According to r2SCAN+DMFT at 600 K, paramagnetic, orthorhombic Cu₃VO₆ in Cmc2₁, #36 has a largest instantaneous local moment along one axis by DMFT of 0.94 μB and a paramagnet's largest lasting local moment along one axis by DMFT of 0.80 μB.
At the r2SCAN level, monoclinic Ti₅Sb in C2/m, #12 shows a density of 5.58 g/cm³, an energy above competing phases of 79 meV/atom, a cohesive energy of 4.54 eV/atom and a states at Fermi level of 0.78 per eV per atom.
According to r2SCAN, tetragonal NbSe₄ in P4/mcc, #124 has a bulk modulus of 56 GPa.
According to r2SCAN, the trigonal AlIr₂O₆ (10-10) surface in P321, #150 has a work function of 6.21 eV.
At the r2SCAN level, FeAl2B2 in P4/mbm shows a magnetisation μ0M in r2SCAN of 0.00 T.
At the the RPA on formation and cohesion (on r2SCAN's orbitals) level, delafossite silver gallate in R-3m, #166 shows a cohesive energy by the RPA of 4.03 eV per atom and a formation energy by the RPA of -1.43 eV per atom.
According to r2SCAN, orthorhombic Ir₄ZnB₃ in Pmmm, #47 has a magnetic moment of 0.00 μB/atom.
According to the RPA on the bulk modulus (on r2SCAN's orbitals), zinc-blende indium monophosphide in F-43m, #216 has a bulk modulus by the RPA of 73 GPa. In the lab, it shows a bulk modulus of 73 GPa.
According to r2SCAN, Ti4BeBi2 in I4/mcm has a formation energy of -0.28 eV/atom.
At the r2SCAN level, the (110) surface of Y3In5O12 in Ia-3d shows an ionization potential of 5.47 eV.
At the r2SCAN level, hieratite (KSF) shows a volume of 14.4 Å³/atom. Measurements on K2SiF6 (Fm-3m) find a volume of 14.99 Å³/atom (diffraction).
According to r2SCAN, Y3NiAlTe7 in P63 has a volume of 29.4 Å³/atom.
At the r2SCAN level, the rhombohedral AgAsO₃ (11-23) surface in R-3, #148 shows an ionization potential of 6.47 eV.
According to r2SCAN+U, monoclinic Li₃Zn₃Ti₆O₁₆ in P2₁, #4 (remark: the magnetic order is undecided) has a magnetic moment of 0.00 μB/atom.
At the r2SCAN+rVV10 level, rhombohedral CeAg₈Te₆ in R-3, #148 shows a volume of 25.7 Å³/atom.
According to r2SCAN, Pd5InSi in P4/mmm has a bulk modulus of 168 GPa.